Calculated properties

Q: What does LDA give for Al substituting for Sn (site 4 of 4) in Au2InSn3 (P-6m2) (1 in 18) (remark: doubtful)?
A: The density of electronic states g(E) within roughly 0.4 eV on either side of the Fermi level is 0.456 states/eV per atom.

Task: estimate the SOGGA result for Ni substituting for Cr (site 2 of 2) in MnCr2SnO6 (R3) (1 in 8).
Answer: total spin moment m<sub>s</sub> of the cell 4 Bohr magnetons and maximum spin magnetic moment on a single atom 4.308 Bohr magnetons

Task: estimate the r2SCAN result for the (010) surface of As1 Ga1 In1 Sb1 (No. 8) (8.6 Å film).
Answer: electron affinity 3.83 eV

Task: estimate the PET-OMat-S (machine-learned potential) result for Ni4 Pt5 (No. 139).
Answer: wavenumber of the lowest-lying optical phonon at the Brillouin zone centre (negative if imaginary) 77.84 cm⁻¹

Q: What does PBEsol give for the neutral Al<sub>Zn</sub> defect in Al2 Cu4 Ti1 Zn1 (No. 123) (32-atom cell)?
A: The density of electronic states g(E) within roughly 0.4 eV on either side of the Fermi level is 0.389 states/eV per atom.

In the lab, CdP2 (P43212) shows a band gap of 2.06 eV (single crystal, 300 K).
Task: estimate the HSE06 result for CdP2 (Pna21).
Answer: calculated largest spacing between adjacent energy levels near the Fermi level 2.128 eV and calculated energy gap between occupied and unoccupied states 2.128 eV

Task: estimate the r2SCAN result for TiCo2P2 (P-3m1).
Answer: formation energy per atom -0.83 eV per atom

Task: estimate the PBEsol result for the (110) surface of ordered IrIn<sub>0.5</sub>Ga<sub>0.5</sub> (No. 123) (12.6 Å film).
Answer: density of electronic states g(E) within roughly 0.2 eV on either side of the Fermi level 0.538 states/eV per atom

Task: estimate the r2SCAN+rVV10 result for the (001) surface of Bi2 Ca1 O4 (No. 12) (6.1 Å film).
Answer: ionization energy 5.74 eV

Task: estimate the vdW-DF2 result for the (010) surface of Ag1 Pt5 Zn6 (No. 65) (6.0 Å film) (remark: doubtful: it includes the strain energy of another functional's geometry).
Answer: specific surface energy 0.71 J m⁻²

Q: What does r2SCAN give for the neutral Mo<sub>V</sub> defect in C2 Mo1 Ta1 V1 (No. 160) (35-atom cell)?
A: The average displacement of first-nearest-neighbor atoms away from the defect site is 0.043 angstrom and the largest atomic shift in the host crystal is 0.047 angstrom.

Q: What does HISS give for Cr1 F8 Sc2 (No. 12)?
A: The maximum spin magnetic moment on a single atom is 3.326 Bohr magnetons.